DFT results

GaHf₂P (P6₃/mmc) was studied in DFT-HSE06, where its cell volume per atom equals 19.0 Å³/atom.

Within DFT (LDA), C₄Hf₃W (Pm-3m) is found to have a cell volume per atom of 11.3 Å³/atom.

GaLa₃O (P4/mmm) was studied in DFT-PBEsol, where its cell volume per atom equals 23.2 Å³/atom.

LaMoN₂ (P4/mmm) was studied in DFT-r2SCAN, where its cell volume per atom equals 14.4 Å³/atom.

ordered Mg₀.₇₅Zn₀.₂₅O (P3m1) (+2% uniaxial strain parallel to [0001]) was studied in BLYP, where its cell volume per atom equals 12.8 Å³/atom.

C₂NTi₃ (P-3m1) was studied in GFN1-xTB (tight binding), where its cell volume per atom equals 9.6 Å³/atom.

Within DFT-PBEsol, Ag₃EuGa (I4mm) is found to have a cell volume per atom of 20.6 Å³/atom.

Within rVV10, delta-Sb₂Te (+0.8% uniaxial strain parallel to [1-100]) is found to have a cell volume per atom of 33.7 Å³/atom.

K2ZnO2 (I4/mmm) was studied in DFT-r2SCAN, where its cell volume per atom equals 20.1 Å³/atom.

NiAs-type AlP was studied in DFT (LDA), where its cell volume per atom equals 15.6 Å³/atom.

CoSc₃ (P6₃/mmc) was studied in DFT-HSE06 (remark: doubtful: it relaxed to a cell whose proportions differ from the given one's by over 8%), where its cell volume per atom equals 20.2 Å³/atom.

zircon-type HfO₄Si (-3% uniaxial strain parallel to [110]) was studied in DFT-PBEsol, where its cell volume per atom equals 10.7 Å³/atom. In experiments on unstrained HfO4Si (I41/amd), the volume is 10.73 Å³/atom (diffraction).

Au₂In₂S₃Se (C2) was studied in DFT-PBEsol, where its cell volume per atom equals 23.8 Å³/atom.

N₂TiZn (I-42d) was studied in DFT-r2SCAN, where its cell volume per atom equals 12.0 Å³/atom.

AlGa₂InSb₄ (P-42m) (+2% equibiaxial strain in (001)) was studied in optB88-vdW, where its cell volume per atom equals 32.6 Å³/atom.

Within DFT-r2SCAN, MgS₃TeZn₃ (Pmn2₁) is found to have a cell volume per atom of 22.4 Å³/atom.

FeCo4Mn (P6/mmm) (-1.2% uniaxial strain along [0001]) was studied in DFT-PBEsol (remark: doubtful), where its cell volume per atom equals 10.5 Å³/atom.

Within PET-OMAD-S (machine-learned potential), Hf₂N₄TiZr (P3m1) is found to have a cell volume per atom of 10.9 Å³/atom.

ordered AlSb₀.₂₅As₀.₇₅ (P2₁) was studied in MS1, where its cell volume per atom equals 22.6 Å³/atom.

Hf₂Sc₉Zr (Immm) (-1.5% uniaxial strain parallel to [010]) was studied in DFT-HSE06, where its cell volume per atom equals 24.3 Å³/atom.

BaCF (C2/m) (-1.2% equibiaxial strain in (001)) was studied in BEEF-vdW, where its cell volume per atom equals 22.1 Å³/atom.

D019 WIr3 (P63/mmc) was studied in DFT-HSE06, where its cell volume per atom equals 14.2 Å³/atom. In the lab, WIr3 (P63/mmc) shows a volume of 14.35 Å³/atom (diffraction).

BiCoS (Pmn2₁) (+1.5% equibiaxial strain in (010)) was studied in DFT-PBEsol, where its cell volume per atom equals 17.9 Å³/atom.

Within DFT-HSE06, BCTa₂ (P-3m1) is found to have a cell volume per atom of 12.3 Å³/atom.

ordered Si₀.₅Ge₀.₁₂₅Sn₀.₃₇₅ (P2) (-1.2% uniaxial strain parallel to [001]) was studied in HSE12s, where its cell volume per atom equals 25.3 Å³/atom.

rock salt OSr (at a pressure of 4 GPa) was studied in rigid-ion Morse (force field), where its cell volume per atom equals 16.3 Å³/atom. Experimentally, OSr (Fm-3m) at ambient pressure has a volume of 17.19 Å³/atom (298 K, diffraction).

Within EAM (force field), Al₄Au₄TiZr₃ (C2/m) (remark: doubtful: it relaxed to a cell whose proportions differ from the given one's by over 8%) is found to have a cell volume per atom of 19.4 Å³/atom.

ordered Sc₀.₅Al₀.₅N (P-4m2) (-2% equibiaxial strain in (001)) was studied in WC, where its cell volume per atom equals 12.2 Å³/atom.

Within DFT-PBEsol, CaMg₃Se₄ (Cm) is found to have a cell volume per atom of 28.0 Å³/atom.

Within Stillinger-Weber (force field), Hg₄STe₄Zn (Cm) is found to have a cell volume per atom of 30.6 Å³/atom.

Within DFT-r2SCAN, BaO₆Pb₂Sr (Imm2) is found to have a cell volume per atom of 15.3 Å³/atom.

SrNb2Ir2 (I4/mmm) was studied in DFT-PBEsol, where its cell volume per atom equals 20.8 Å³/atom.